Sr2HfS4 (space group Pbam, #55), +1% uniaxial strain along [010] by r2SCAN → lowest Γ-point phonon frequency excluding acoustic modes (imaginary reported as negative) 21.69 cm-1, one-third of the trace of the high-frequency dielectric tensor 5.370, n∞ (orientational average) 2.317
CdIn2GeN4 (space group I-42m) by PET-MAD-S 1.6+D3(BJ) (machine-learned potential) → heat of formation -0.2 eV/atom
CaCdAl8O14 (space group C2) by PBEsol → vt (polycrystal) 3.624 km/s, Debye characteristic temperature from elastic data 525.1 K
half-Heusler LiZnN by TPSS → average volume per atom 10 A^3/atom [measured: volume = 9.67 Å³/atom (diffraction)]
Ag2ZnSiO4 (space group Pc), +0.5% uniaxial strain along [001] by PBEsol → average volume per atom 13 A^3/atom [measured: unstrained Ag2ZnSiO4 (Pc): volume = 12.98 Å³/atom (diffraction)]
orthorhombic Sb2Se3, -3% biaxial strain in the (100) plane by rVV10 → average volume per atom 28 A^3/atom [measured: unstrained Sb2Se3 (Pnma): volume = 27.09 Å³/atom (diffraction)]
Mg4Mn4Si3Ge (space group I4mm, #107) by LDA (remark: not the ground state) → net magnetization 0.5 Bohr magnetons per atom
Mg2Zn2SeTe3 (space group P-4m2, #115) by vdW-DF → average volume per atom 32 A^3/atom
CsK2Bi (space group Fm-3m, #225) by HSEsol → calculated minimum direct energy gap 0.849 eV
Sc2InAl3Sb6 (space group Pm) by r2SCAN → density 5.430 g/cm³, average nearest-neighbor distance 2.777 Å, unit-cell parameter a 7.556 Å, unit-cell edge length b 4.005 Å, cell length c 10.33 Å, conventional unit-cell parameter β 96.41 degrees
In3AlSb2As2 (space group Pmm2, #25) by rev-vdW-DF2 (remark: doubtful: it includes the strain energy of another functional's geometry) → heat of formation -0.2 eV/atom
AuIn2Pd2Sb (space group R-3m, #166) by PBEsol → density of states N(E) averaged over approximately EF ± 0.2 eV 0.488 states/eV per atom, isotropically averaged Drude plasma energy 5.897 eV, intraband plasma frequency ωp (E ∥ ab) 6.591 eV, ħω_p,c 4.173 eV, direction-averaged resistivity scaling figure of merit (ρ0λ) 10.81 10⁻¹⁶ Ω m², basal-plane ρλ 9.466 10⁻¹⁶ Ω m²
In3AlPAs3 (space group Pmm2, #25), at 2 GPa by PET-OMat-S (machine-learned potential) (remark: without LO-TO splitting) → top zone-centre optical mode 380 cm-1
MgCN2 (space group P63/mmc) by PBEsol+SOC → calculated minimum direct energy gap 4.003 eV
LaIr2B2N (space group I4/mmm), +1.6% uniaxial strain along [001] by PBEsol (remark: without LO-TO splitting) → top zone-centre optical mode 1068 cm-1
Hf3TiP4 (space group P3m1, #156) by LDA → heat of formation -1.4 eV/atom
Y3Si (space group Pm-3m, #221) by HSE06 (remark: doubtful: it includes the strain energy of another functional's geometry) → heat of formation -0.2 eV/atom
WC-type RuB, +1% biaxial strain in the (10-10) plane by r2SCAN → density of states N(E) averaged over approximately EF ± 0.2 eV 0.262 states/eV per atom, Fermi velocity averaged over the Fermi surface 6.937 10⁵ m/s, strain energy Es 4.425 meV/atom, mean in-plane normal stress in the tension-positive convention 6.892 GPa
CdZn3W4O16 (space group P2, #3), +2% biaxial strain in the (100) plane by optB88-vdW → calculated band gap 2.9 eV
Re5Ga (space group Cmmm, #65), -1.5% biaxial strain in the (100) plane by LAK → density of states N(E) averaged over approximately EF ± 0.2 eV 0.812 states/eV per atom
Ag2Au2SnSb (space group P4mm, #99) by HSE06 → average volume per atom 21 A^3/atom
MoGeO2 (space group R-3m, #166), -1% uniaxial strain along [11-20] by SevenNet-0 (machine-learned potential) → strain energy Es 0.175 meV/atom, uniaxial stress (tension positive) -0.437 GPa
chalcopyrite MgGeP2 by r2SCAN → average volume per atom 22 A^3/atom
ScNi4Pb (space group Cmmm, #65) by HSE06 → heat of formation -0.1 eV/atom